DFT-HSE06 run on Sc3Hf2N4 (R-3m, #166) finished: mean atomic volume = 12.9 A^3/atom
PET-OMat-S (machine-learned potential) run on triclinic CuWO4, (001) biaxial strain, ε = -1.2% finished: mean atomic volume = 11.7 A^3/atom [expt.: unstrained CuWO4 (P-1): volume = 11.02 Å³/atom (diffraction)]
DFT-r2SCAN run on Mg2CuScS4 (Pmm2) finished: mean atomic volume = 21.9 A^3/atom
DFT-PBEsol run on LaMn2Si2C (P4/mmm), spins alternating (100) planes finished: mean atomic volume = 13.6 A^3/atom
PET-OMat-S (machine-learned potential) run on SrSn5Te6 (C2/m, #12) finished: mean atomic volume = 34.0 A^3/atom
DFT-PBEsol run on Au8Ag (I4/mmm, #139), +0.5% uniaxial deformation along [110] finished: mean atomic volume = 17.1 A^3/atom
rev-vdW-DF2 run on PSF3 (Pmn21, #31), under 2 GPa finished: mean atomic volume = 16.2 A^3/atom
DFT-HSE06 run on AgHg2GaTe4 (I-42m, #121), (001) biaxial strain, ε = -0.75% finished: mean atomic volume = 32.9 A^3/atom